DFT results

Within GW (G0W0@PBE), orthorhombic aluminium tantalate [No. 65] (at 6 GPa) is found to have a calculated band gap E_g of 3.55 eV. As measured, Hf3TaFe8 (P63/mmc) has an ordered moment of 1.02 μB (for Fe, 2 K, neutron powder diffraction). Within WC, trigonal Hf₃TaFe₈ [No. 156] is found to have a D(E) averaged from about 0.4 eV below to about 0.4 eV above E_F of 1.043 states/eV per atom, a spin polarization near the Fermi level of -9.14 % and a maximum local spin moment of 1.698 μ_B.